DFT results

According to CHGNet 0.3.0 (machine-learned potential), niobium indium carbide MAX phase has a volume of 16 Å³/atom. According to DFT-PBE, Heusler InCu2Lu (Fm-3m, #225) has a volume of 18 Å³/atom. In the lab, InCu2Lu (Fm-3m) shows a volume of 17.24 Å³/atom (diffraction).